DFT (LDA) gives LiTi₂O₄ spinel a site-resolved spin magnetic moment of Ti of 0.00 Bohr magnetons.
DFT (r2SCAN) gives Magnéli phase Ti₄O₇ a site-resolved spin magnetic moment of Ti of 0.36 Bohr magnetons.
r2SCAN+D3 gives L21 Pd₂TiIn a site-resolved spin magnetic moment of Ti of 0.00 Bohr magnetons.
revPBE+D3 predicts that corundum-type Ti₂O₃ in R-3c has a site-resolved spin magnetic moment of Ti of 0.00 Bohr magnetons.
vdW-DF3-opt2 predicts that TiFe in Pm-3m has a site-resolved spin magnetic moment of Ti of 0.00 Bohr magnetons and a site-resolved spin magnetic moment of Fe of 0.00 Bohr magnetons.
rev-vdW-DF2 predicts that B2 TiCo in Pm-3m has a site-resolved spin magnetic moment of Ti of 0.00 Bohr magnetons and a site-resolved spin magnetic moment of Co of 0.83 Bohr magnetons.
B3LYP gives perovskite YTiO₃ a site-resolved spin magnetic moment of Ti of 0.68 Bohr magnetons. Measurements on it find an ordered moment of 0.753 μB (for Ti, the component along the 7.6 Å axis, at 2 K, by neutron diffraction, on a powder).
optB88-vdW gives half-Heusler TiCoSb in F-43m a site-resolved spin magnetic moment of Ti of 0.00 Bohr magnetons and a site-resolved spin magnetic moment of Co of 0.00 Bohr magnetons.
optB86b-vdW predicts that A15 Ti₃Ir in Pm-3n has a site-resolved spin magnetic moment of Ti of 0.00 Bohr magnetons.
r2SCAN+U+rVV10 gives TiOCl in Pmmn a site-resolved spin magnetic moment of Ti of 0.68 Bohr magnetons.
DFT (PBEsol) gives TiAu₂ in I4/mmm a site-resolved spin magnetic moment of Ti of 0.35 Bohr magnetons.
B3LYP gives hexagonal Ti₅Si₃ a site-resolved spin magnetic moment of Ti of 0.00 Bohr magnetons.
DFT (r2SCAN) predicts that TiMn2 in P63/mmc has a site-resolved spin magnetic moment of Ti of 0.49 Bohr magnetons and a site-resolved spin magnetic moment of Mn of 2.85 Bohr magnetons.
vdW-DF-cx gives Ti₂Ga in P6₃/mmc a site-resolved spin magnetic moment of Ti of 0.00 Bohr magnetons.
rev-vdW-DF2 gives CdI2-type TiCl2 in P-3m1 a site-resolved spin magnetic moment of Ti of 0.00 Bohr magnetons.
DFT (r2SCAN) predicts that TiNiSb in F-43m has a site-resolved spin magnetic moment of Ti of 0.46 Bohr magnetons.
LAK predicts that Na2Ti2As2O in I4/mmm has a site-resolved spin magnetic moment of Ti of 0.53 Bohr magnetons.
vdW-DF2 predicts that Na₂Ti₂Sb₂O in I4/mmm has a site-resolved spin magnetic moment of Ti of 0.46 Bohr magnetons.
optB86b-vdW gives TiRh in P4/mmm a site-resolved spin magnetic moment of Ti of 0.00 Bohr magnetons.
rVV10 gives C14 TiCr2 in P63/mmc a site-resolved spin magnetic moment of Ti of 0.00 Bohr magnetons and a site-resolved spin magnetic moment of Cr of 0.00 Bohr magnetons.
optB88-vdW predicts that TiBr₂ in P-3m1 has a site-resolved spin magnetic moment of Ti of 1.36 Bohr magnetons.